Computed values

Within GGA-PBEsol, HgCd3S3Se in Pm is found to have a softest optical mode frequency at q = 0 (negative if unstable) of 23.49 cm-1.

In experiments on WP2 (Cmc21), the band gap is 0 eV (a metal, no gap). WP2 in P63/mmc was studied in GGA-PBEsol, where its computed band gap equals 0.00 eV.

B2NP in P-3m1 was studied in r²SCAN, where its electronic density of states near the Fermi level (within about 0.2 eV) equals 0.268 states/eV per atom and its mean magnitude of the group velocity on the Fermi surface equals 10.26 10⁵ m/s.

NiCo4Si10 in R-3m (+3% biaxial strain in the (0001) plane) was studied in SevenNet-0 (machine-learned potential), where its strain energy Es equals 12.50 meV/atom and its ⟨σ∥⟩ (tension positive) equals 5.460 GPa.

MnTiSr2O6 in P4/mmm (P4/mmm order with 33% unlike pairs) was studied in DFT-LDA, where its density ρ equals 5.640 g/cm^3 and its average distance from each atom to its closest neighbor equals 2.038 angstrom.

Within SevenNet-0 (machine-learned potential), Ni4GeSi3 in R3 is found to have an average volume per atom of 11.8 Å^3/atom.

Measurements on unstrained BaMnO3 (P63/mmc) find an ordered moment of 1.31 μB (for Mn, 1.7 K, neutron powder diffraction). Within GGA-PBEsol, BaMnO3 in R3m (+4.5% biaxial strain in the (0001) plane) is found to have a maximum spin magnetic moment on a single atom of 2.573 Bohr magnetons, a strain energy Es of 37.53 meV/atom and a ⟨σ∥⟩ (tension positive) of 10.13 GPa.

Within GGA-PBEsol, AlGaN2 in C2 is found to have a unit-cell parameter a of 9.532 angstrom, a b-axis lattice constant of 5.704 angstrom, a c lattice constant of 5.576 angstrom, a density ρ of 4.919 g/cm^3, an average distance from each atom to its closest neighbor of 1.895 angstrom and a conventional-cell β of 123.6 °.

GeNiSi in F-43m was studied in PET-OMat-S (machine-learned potential), where its polycrystalline P-wave velocity equals 5.305 km s⁻¹, its vt (polycrystal) equals 2.220 km s⁻¹ and its Debye temperature ΘD from the average sound velocity equals 306.5 K.

Mo3WSe8 in P-6m2 was studied in rVV10, where its incompressibility equals 50 GPa.

HgNiF3 in Pm-3m (no spin) was studied in GGA-PBE, where its electronic density of states near the Fermi level (within about 0.4 eV) equals 0.745 states/eV per atom.

WTaN2 in Imm2 was studied in GGA-PBE, where its longest W bond length in the first coordination shell equals 2.229 angstrom.

Zr2SSe3 in P-3m1 was studied in PBE+D3(BJ), where its heat of formation equals -1.27 eV per atom.

Within GGA-PBEsol, CaMn2SbBi in P3m1 (+1.6% uniaxial strain along [11-20], other dimensions held) is found to have a maximum spin magnetic moment on a single atom of 3.825 Bohr magnetons.

WHf3Si8 in Amm2 (on the lattice of Ti3WSi8) was studied in r2SCAN+D3(BJ)-ATM, where its computed band gap equals 0.00 eV.

Measurements on LiCl (Fm-3m) find a band gap of 9.5 eV (approximate, exciton absorption not clearly separated, optical absorption). B1 LiCl was studied in PBE+D3, where its computed band gap equals 6.48 eV.

ScLiTe4 in P21/c was studied in GGA-PBEsol, where its min. Li–1NN distance equals 2.874 angstrom and its longest Li bond length in the first coordination shell equals 2.943 angstrom.

Within PBEsol+D3, MgBaLi4Si2 in Pmm2 (remark: doubtful: the average over energy may be far from the value at the Fermi level itself, and can even change the other way) is found to have an electronic density of states near the Fermi level (within about 0.2 eV) of 0.163 states/eV per atom.

Within DFT-LDA, CdSnCs2Cl6 in P4/mmm is found to have an incompressibility of 34 GPa.

Experiment gives GaS (hexagonal, P63/mmc) a smallest direct gap of 3.05 eV. Within GW (G0W0 from PBE), GaS in P-6m2 is found to have a computed minimum direct band gap of 2.717 eV.

In2AlScN4 in P2/m (+1% biaxial strain in the (001) plane) was studied in HSE, where its computed band gap equals 1.76 eV.

Within GGA-PBE, Nb2LiKO6 in R3 is found to have a computed minimum direct band gap of 4.023 eV.

Cu3Au-type Ir3Nb (on the lattice of ZrIr3) was studied in GGA-PBE, where its incompressibility equals 256 GPa.

FeHf2O5 in Cmcm was studied in PBE+U, where its maximum spin magnetic moment on a single atom equals 3.750 Bohr magnetons.

MoTiZr2Si8 in P2 (+1% uniaxial strain along [100]) was studied in GGA-PBE, where its unit-cell parameter a equals 6.143 angstrom, its b-axis lattice constant equals 4.911 angstrom, its c lattice constant equals 6.079 angstrom, its density ρ equals 4.992 g/cm^3, its average distance from each atom to its closest neighbor equals 2.570 angstrom and its min. Si–1NN distance equals 2.523 angstrom.

Within r²SCAN, Bi2Cd2S4IBr in Cm (+1.2% biaxial strain in the (001) plane) is found to have a computed minimum direct band gap of 2.060 eV.

When unstrained PbTiO3 (P4mm) is measured, the density is 7.9 g/cm³ (single crystal). When unstrained PbTiO3 (I4/m) is measured, a = 12.385, c = 3.82 Å (293 K, diffraction). Within GGA-PBE, pre-perovskite PbTiO3 in I4/m (-0.75% biaxial strain in the (001) plane) is found to have a unit-cell parameter a of 12.59 angstrom, a c lattice constant of 3.813 angstrom, a density ρ of 6.666 g/cm^3, an average distance from each atom to its closest neighbor of 1.931 angstrom, a min. O–1NN distance of 1.780 angstrom and a longest O bond length in the first coordination shell of 1.970 angstrom.

Al2GaInAsSb3 in Pm (-2% uniaxial strain along [010]) was studied in MACE-MPA-0 (machine-learned potential), where its average volume per atom equals 29.4 Å^3/atom.

In the lab, SiP (Cmc21) shows a band gap of 1.71 eV. SiP in C2/m was studied in HSE, where its computed band gap equals 1.51 eV.

Experimentally, unstrained YbNaS2 (R-3m) has an optical gap of 2.7 eV (roughly, at an unstated temperature, by optical absorption). Within HSEsol, YbNaS2 in R-3m (on the lattice of NaYbSe2) (remark: 4f levels left out) is found to have a computed band gap of 3.50 eV.

AlRuCo in F-43m was studied in SevenNet-0 (machine-learned potential), where its softest optical mode frequency at q = 0 (negative if unstable) equals 65.57 cm-1.

Within SevenNet-l3i5 (machine-learned potential), Ru2CoSn in P42/mmc is found to have an average volume per atom of 14.8 Å^3/atom.